First-principles data

At the HSE06+D3(BJ) level, CuSiO3 (Pmma) (-1.5% uniaxial strain along [010]) (remark: not the ground state) shows a volume per atom of 11.1 Å^3/atom. Experiment gives unstrained CuSiO3 (R-3) a volume of 15.50 Å³/atom (diffraction).
According to HSE06, orthorhombic AlGaMgO$_{4}$ (Cmc2$_{1}$) has a calculated band-gap energy of 5.72 eV.
According to PET-OMAD-S (machine-learned potential), orthorhombic Al$_{3}$Pd$_{5}$ (Cmmm) (remark: without LO-TO splitting) has a highest Γ-point phonon frequency of 356 cm^-1.
According to GFN1-xTB (tight binding), trigonal ordered Sn$_{0.25}$Ge$_{0.625}$Si$_{0.125}$ (P3m1) (under uniaxial strain of -3% in the [0001] direction) has a lowest Γ-point phonon frequency excluding acoustic modes (imaginary reported as negative) of 23.95 cm^-1.
According to LDA, CuTiF6 (Fm-3m) has a calculated band-gap energy of 0.00 eV.
At the r²SCAN level, orthorhombic BiNb$_{2}$Ta$_{3}$ (Cmmm) shows a mass per unit volume of 13.68 g/cm^3, an average nearest-neighbor distance ⟨d$_{NN}$⟩ of 2.858 angstrom, an a-axis length of 4.642 angstrom, a unit-cell edge length b of 13.78 angstrom, a c-axis lattice parameter of 3.559 angstrom and an average distance d$_{avg}$ from Nb to the 8 nearest atoms of 2.890 angstrom.
According to PBEsol, rhombohedral Cd$_{3}$S$_{3}$SnTe (R3m) has a calculated band-gap energy of 1.25 eV.
At the RS-DDH+SOC level, Ba2SrPbS4 (P2/m) (on the lattice of Ba2SrPbSe4) shows a calculated E$_{g}$^dir of 3.114 eV.
At the PBEsol level, tetragonal CdSnTe$_{4}$Tl$_{2}$ (I$\bar{4}$2m) (remark: without LO-TO splitting) shows a highest Γ-point phonon frequency of 177 cm^-1.
According to PBEsol, Ti2NP (P63/mmc) has an elastic tensor component C$_{33}$ of 403.4 GPa, an elastic tensor component C$_{44}$ of 195.4 GPa, a Poisson's ratio (Hill) of 0.228, a longitudinal sound speed in the polycrystalline material of 9.022 km/s, a polycrystalline transverse sound velocity of 5.353 km/s and a Debye temperature (elastic) of 774.6 K.
According to MS-B86bl, orthorhombic ordered Nb$_{0.25}$Ta$_{0.75}$ (Immm) (pressurized to 8 GPa) has a density of states within about 0.2 eV of the Fermi energy of 1.269 states/eV per atom and a mean carrier speed at the Fermi energy of 4.886 10⁵ m/s.
According to r²SCAN, trigonal PtRh$_{2}$ (P$\bar{3}$m1) (using the PtPd$_{2}$ cell parameters) has an average nearest-neighbor distance ⟨d$_{NN}$⟩ of 2.711 angstrom and a mean bond length between the Rh site and its 12 nearest neighbours of 2.757 angstrom.